Compound	Space group	System	Method	Result	experiment
Au3In4Sn2	P-3m1	-	r2SCAN meta-GGA	lattice parameter a 4.654 Å; cell length c 11.62 Å; density 9.813 g/cm^3; average distance from each atom to its closest neighbor 2.856 Å; smallest first-neighbour distance of tin 2.873 Å; maximum first-shell bond length around tin 2.880 Å	-
Cr2PBr2I	Pmm2	-	rev-vdW-DF2	lattice parameter a 3.658 Å; b 5.363 Å; cell length c 7.466 Å; density 4.781 g/cm^3; average distance from each atom to its closest neighbor 2.492 Å	-
NbWS3Se	P3m1	-1% biaxial strain parallel to (0001)	PBE+D3(BJ)	lattice parameter a 3.217 Å; cell length c 12.23 Å; density 6.845 g/cm^3; average distance from each atom to its closest neighbor 2.449 Å; smallest first-neighbour distance of sulfur 2.420 Å; maximum first-shell bond length around sulfur 2.432 Å	-
4H-elemental silver	P63/mmc	-	GGA-PBEsol	lattice parameter a 2.871 Å; cell length c 9.337 Å; density 10.75 g/cm^3; average distance from each atom to its closest neighbor 2.863 Å; smallest first-neighbour distance of silver 2.863 Å; maximum first-shell bond length around silver 2.871 Å	a = 2.886, c = 10 Å (diffraction); Ag (Fm-3m): density = 10.5 g/cm³ (bulk)